First-principles data

K$_{2}$PtC$_{2}$ (P$\bar{3}$m1, no. 164), strained +3.6% in shear between [11$\bar{2}$0] and [1$\bar{1}$00] / SCAN / E$_{strain}$ 1.062 meV/atom / τ$_{shear}$ 0.429 GPa
LaPbAlNbO$_{6}$ (P4/nmm, no. 129) / r²SCAN+rVV10 / V/N 12 Å³/atom
ScCuCo$_{2}$S$_{4}$ (P4/mmm, no. 123) / GGA-PBE / density ρ 4.711 g cm⁻³ / average nearest-neighbour interatomic distance 2.357 angstrom / cell parameter a 4.315 angstrom / c-axis length 6.713 angstrom / ⟨d⟩ from the Co site to its 5 NNs 2.245 angstrom
Mg$_{5}$ZnSe$_{6}$ (C2/m, no. 12) / DFT-LDA / calculated direct gap E$_{g}$,dir 1.100 eV
Ru$_{4}$Ge$_{3}$Si (R3, no. 146), ε$_{biax}$ = +1% in the (0001) plane / HSE06@PBE (remark: doubtful: the step to a band edge, which was taken from another method's bands, may not hold here) / calculated direct gap E$_{g}$,dir 0.334 eV
HfTi$_{7}$Si$_{8}$ (Pm, no. 6), ε$_{biax}$ = -1.5% in the (001) plane / PET-OMat-S (machine-learned potential) / E$_{strain}$ 5.783 meV/atom / mean in-plane stress σ$_{∥}$ (positive = tensile) -4.117 GPa
YScTa2O8 (P2), +1.6% biaxial strain in the (001) plane / GLLB-SC (remark: doubtful) / directionally averaged hole effective mass (harmonic mean) 2.997 mₑ
Pb4SSe3 (P4/mmm), -1.5% uniaxial strain along [001] / HSE / calculated direct gap E$_{g}$,dir 0.468 eV
Ga$_{3}$AlO$_{6}$ (Cm, no. 8), ε$_{biax}$ = -1% in the (001) plane / SevenNet-l3i5 (machine-learned potential) / V/N 10 Å³/atom
copper stannate (CuSnO$_{3}$) (Pca2$_{1}$, no. 29) / vdW-DF2 / electronic DOS in a window of about ±0.4 eV centered on the Fermi energy 0.327 states/eV per atom
Zn$_{2}$SSe (P3m1, no. 156), -0.75% strain applied along the [11$\bar{2}$0] axis / PET-OMat-S (machine-learned potential) (remark: without LO-TO splitting) / highest Γ-point phonon frequency 282 1/cm
SrV2C2 (P4mm), spins ferromagnetic / r²SCAN / total magnetic moment per atom 0.3 Bohr magnetons per atom
Nb$_{2}$Re$_{2}$Se$_{7}$Te (Pm, no. 6), ε$_{biax}$ = -3% in the (001) plane / PBE+D3(BJ) / V/N 20 Å³/atom
SeS2 (C2), -1% biaxial strain in the (010) plane / PBE+D3(BJ) / longest Se bond length in the first coordination shell 2.413 angstrom / out-of-plane strain ε$_{⊥}$ for the (010) orientation 1.238 %
cubic perovskite LAO / r²SCAN+rVV10 / V/N 11 Å³/atom; vs experiment: volume = 11.08 Å³/atom (diffraction)
Ta$_{2}$WS$_{6}$ (Cm, no. 8) / PBE+D3(BJ) / V/N 18 Å³/atom